DFT results

AgBGeS4 in I-4 was studied in r2SCAN, where its C13 equals 51.71 GPa, its C33 equals 78.21 GPa, its C44 equals 29.32 GPa, its polycrystalline Poisson's ratio ν (Hill average) equals 0.322, its polycrystalline P-wave velocity equals 4.844 km s⁻¹ and its shear sound speed (polycrystalline) equals 2.482 km s⁻¹.
InGa2PAs2 in P3m1 ((0001) in-plane biaxial strain of -1.5%) was studied in GFN1-xTB (tight binding), where its volume equals 23.7 Å³/atom.
Zr2TlN in P63/mmc was studied in AM05, where its calculated Eg equals 0.00 eV.
Within r2SCAN, Ru5Mo in Cmmm is found to have a theoretical density of 11.99 g/cm³, a nearest-neighbor distance averaged over all atoms of 2.672 Å, a unit cell dimension a of 3.805 Å, a b lattice parameter of 11.51 Å, a c-axis length of 3.804 Å and a mean bond length between the Ru site and its 12 nearest neighbours of 2.695 Å.
Within HSE06+BSE, hexagonal LiO (uniaxially strained by -0.75% along [1-100]) is found to have a binding energy of the lowest Q = 0 exciton of 2.563 eV.
Ni2Co3Ru3 in Immm was studied in AM05, where its net magnetization equals 0.40 Bohr magnetons per atom.
Within r²SCAN+SOC, PdFeAs in P4/nmm (in the FePdP lattice) is found to have a density of states within about 0.2 eV of the Fermi energy of 0.515 states/eV per atom, a largest single-site spin moment (m_max) of 1.490 μB and a maximum absolute m_orb over all atomic sites of 0.036 μB.
Nb4Ta3Hf in P4/mmm was studied in r2SCAN, where its volume equals 18.5 Å³/atom.
Cr2Y2C3 in C2/m was studied in r2SCAN, where its volume equals 13.4 Å³/atom.
Zr3S2Se2Te2 in P3m1 (P3m1 order with 33% unlike pairs) was studied in r²SCAN+D3(BJ), where its volume equals 26.3 Å³/atom.
Pt5CrP in P4/mmm (NM calculation) was studied in PBEsol, where its unit cell dimension a equals 3.870 Å, its c-axis length equals 6.843 Å, its theoretical density equals 17.15 g/cm³ and its nearest-neighbor distance averaged over all atoms equals 2.521 Å.
Al4CuPtCa2 in Amm2 (in the Ba2PtCuAl4 lattice) was studied in PBEsol, where its nearest-neighbor distance averaged over all atoms equals 2.755 Å and its mean distance between the Ca site and its first-shell neighbors equals 3.668 Å.
InGa2Ni6 in C2/m (in the Ni6Ga2Al lattice) was studied in r2SCAN, where its calculated Eg equals 0.00 eV.
CaTa7O9 in P4/mmm was studied in PBEsol, where its C33 equals 405.7 GPa, its C44 equals 71.69 GPa, its polycrystalline Poisson's ratio ν (Hill average) equals 0.280, its polycrystalline P-wave velocity equals 5.884 km s⁻¹, its shear sound speed (polycrystalline) equals 3.254 km s⁻¹ and its θD from the mean sound velocity equals 466.7 K.
CH7N7O4 in Pc (at 3 GPa) was studied in DD-r²SCANH, where its calculated Eg equals 5.19 eV.
GaInSSe in Pmn2_1 ((001) in-plane biaxial strain of -2%) was studied in LDA (remark: doubtful: it relaxed to a cell whose proportions differ from the given one's by over 8%), where its volume equals 21.4 Å³/atom.
Within LAK, MgAl2GeO6 in R3 (on the lattice of MgAl2SnO6) is found to have a calculated Eg (direct) of 4.989 eV.
AlAu6La2 in P-3m1 was studied in r2SCAN, where its C44 equals 29.22 GPa, its polycrystalline Poisson's ratio ν (Hill average) equals 0.390, its polycrystalline P-wave velocity equals 3.195 km s⁻¹, its shear sound speed (polycrystalline) equals 1.357 km s⁻¹ and its θD from the mean sound velocity equals 163.8 K.
Within SevenNet-l3i5 (machine-learned potential), Pd2Co3Fe3 in Fmmm is found to have a minimum optical phonon frequency ω_min at the Γ point (imaginary modes negative) of -109.6 cm-1.
Al3Cu3SiSe8 in P-4 was studied in HSE06, where its theoretical density equals 4.568 g/cm³, its nearest-neighbor distance averaged over all atoms equals 2.369 Å, its unit cell dimension a equals 5.644 Å, its c-axis length equals 10.63 Å and its mean bond length between the Al site and its 4 nearest neighbours equals 2.400 Å.
Within HSE06, SrCdSSe in R3m is found to have an E_form of -1.41 eV/atom.
PbTa8 in I4/mmm was studied in PBEsol (remark: doubtful: the cell is unstable against strain in DFT), where its C11 equals 191.7 GPa, its C12 equals 198.8 GPa, its C13 equals 161.0 GPa, its C33 equals 260.6 GPa and its C44 equals 87.49 GPa.
Within rVV10, C2H6Hg in P21/c (at 0.5 GPa) is found to have a calculated Eg of 3.68 eV.
VTaSi in P-62m was studied in PBEsol+DMFT, where its calculated Eg equals 0.00 eV.
InCu2TlCl6 in R-3 was studied in PET-OMat-S (machine-learned potential) (remark: without LO-TO splitting), where its highest optical phonon frequency at Γ equals 267 cm-1.
Within r2SCAN, Mg3Be2Se2Te3 in R3m ((0001) in-plane biaxial strain of +1%) is found to have a calculated Eg of 1.98 eV.
Within PET-OMat-S (machine-learned potential), Al3IrFe2 in P4/mmm (remark: without LO-TO splitting) is found to have a highest optical phonon frequency at Γ of 389 cm-1.
In the lab, unstrained Ca2B2SiO7 (P-421m) shows a volume of 10.19 Å³/atom (diffraction). Within PBEsol, okayamalite (Ca2B2SiO7) (uniaxially strained by -1% along [100]) is found to have a volume of 10.0 Å³/atom.
Within PBEsol, Ag3Ca3SbP2 in P-6 is found to have a minimum optical phonon frequency ω_min at the Γ point (imaginary modes negative) of 66.24 cm-1.
AlCrLa2O6 in P4/mmm was studied in HSE06 (remark: not the ground state), where its calculated Eg equals 3.34 eV.
TaRhAu in I4mm (-3.6% biaxial strain in the (001) plane) was studied in PET-OMat-S (machine-learned potential), where its E(ε) − E(0) equals 47.21 meV/atom and its mean in-plane stress (negative in compression) equals -12.29 GPa.
LuSiO in R-3m was studied in PBEsol (remark: doubtful), where its static relative permittivity equals 19.2.